## Rb2GeSe3 (space group No. 12), -0.8% uniaxial strain parallel to [001]
PBEsol results
mean atomic volume: 33.5 Å³ per atom
experimental value: unstrained Rb2GeSe3 (C2/m): volume 33.99 Å³/atom (diffraction)